FeSi-type AlPt, +2.4% uniaxial strain along [111] by MACE-MPA-0 (machine-learned potential) (remark: without LO-TO splitting) → highest Γ-point phonon frequency 300 cm^-1
PtAl7 (Fm-3m) by PET-OMat-S (machine-learned potential) → polycrystalline longitudinal sound velocity 4.998 km s⁻¹, polycrystalline shear wave velocity 2.546 km s⁻¹, elastic-constant Debye temperature TD 339.6 K
3R graphite (C), -2.4% biaxial strain in the (0001) plane by r²SCAN+rVV10 → a 2.398 Å, lattice parameter c 9.966 Å, theoretical density 2.410 g/cm3, average nearest-neighbor distance ⟨dNN⟩ 1.385 Å, shortest bond length from C to its first coordination sphere 1.385 Å, maximum first-shell bond length around carbon 1.385 Å; vs experiment: unstrained C (3R graphite, R-3m): a = 2.456 Å (X-ray powder diffraction); unstrained C (hexagonal diamond (lonsdaleite, 2H), P63/mmc): density 3.52 g/cm³ (theoretical density from lattice constants)
Cu3Co (R-3m) by DFT-r2SCAN → volume 11.5 Å3/atom
AuCaBaSb (F-43m) by DFT-PBEsol → lowest optical-branch frequency at the BZ center (negative for an imaginary mode) 44.04 cm^-1, extraordinary minus ordinary refractive index 0.000
Fe3VSe4 (P-43m) by PET-OMat-S (machine-learned potential) → volume 21.6 Å3/atom
La3CuO6 (P2/m) by r²SCAN+D3(BJ) (remark: doubtful: it includes the strain energy of another functional's geometry) → formation energy -3.01 eV per atom
Sb2S2Se (R3m) by M08-SO → theoretical band-gap energy 2.36 eV; vs experiment: Sb2S2Se (alloy, Pnma): band gap 1.42 eV (film, optical transmission)
Si2ZrTiO8 (Imm2) by DFT-PBEsol (remark: without LO-TO splitting) → highest Γ-point phonon frequency 883 cm^-1
ScNaS2 (R-3m) by evGW0@r²SCAN → theoretical Eg^dir 4.871 eV
AuOs2Sc3 (P4/mmm) by vdW-DF2 → mean density of states in a window of roughly ±0.4 eV centred on EF 0.440 states/eV per atom
NiRu2 (P-3m1) by DFT-PBEsol → elastic modulus C13 141.1 GPa, elastic modulus C33 549.9 GPa, elastic modulus C44 121.3 GPa, orientationally averaged unscreened plasma frequency 7.427 eV, intraband plasma energy for polarisation parallel to the basal plane 8.022 eV, Drude ħω_p (c-axis component) 6.064 eV
monoclinic MoZnO4, +1.5% uniaxial strain along [001] by DFT-HSE06 → theoretical band-gap energy 3.75 eV; vs experiment: unstrained MoZnO4 (wolframite, P2/c): band gap 3.22 eV
Sb2SeSTe (Cc) by DFT-r2SCAN → lowest optical-branch frequency at the BZ center (negative for an imaginary mode) 28.81 cm^-1
Rh4As4Te3S (Cm), on the lattice of Rh4As4Se3S by vdW-DF-cx → mean density of states in a window of roughly ±0.4 eV centred on EF 0.128 states/eV per atom
Mg6Ir2Cu (P-3m1) by PET-OMAD-S (machine-learned potential) → bulk modulus B0 85 GPa
AgMgCsSe2 (Cmme) by DFT-PBEsol → orientationally averaged electronic relative permittivity εr,∞ 5.168, n_avg (long-wavelength limit, mean over directions) 2.273
VTaSi2 (P2/m) by LAK → theoretical band-gap energy 0.00 eV
InZnAuY (F-43m) by DFT-PBEsol → elastic-constant Debye temperature TD 211.0 K
Pd2SrSiAs (I4mm) by PET-OMAD-S (machine-learned potential) → modulus of rigidity (Hill average) 44.71 GPa, polycrystalline Young's modulus (Hill) 116.2 GPa, elastic modulus C11 161.6 GPa, elastic modulus C12 51.56 GPa, elastic modulus C13 73.59 GPa, elastic modulus C33 151.8 GPa
MgSO4 (Pmn21) by DFT-r2SCAN (remark: without LO-TO splitting) → highest Γ-point phonon frequency 1204 cm^-1; vs experiment: MgSO4 (Pnma): highest zone-centre phonon 1256 cm⁻¹ (powder, Raman spectroscopy)
Zn3IrAu2 (P4/mmm) by DFT-r2SCAN → theoretical density 14.52 g/cm3, average nearest-neighbor distance ⟨dNN⟩ 2.666 Å, a 3.009 Å, lattice parameter c 9.882 Å, average of the 14 shortest interatomic distances from the Zn site 2.869 Å
Ga2CdBa2O6 (C2/m) by DFT-r2SCAN (remark: without LO-TO splitting) → highest Γ-point phonon frequency 743 cm^-1
InGaSb2 (P2/m), on the lattice of InAuSb2 by DFT-r2SCAN → theoretical band-gap energy 0.00 eV; vs experiment: unstrained Ga0.5In0.5Sb (alloy, F-43m): band gap 0.34 eV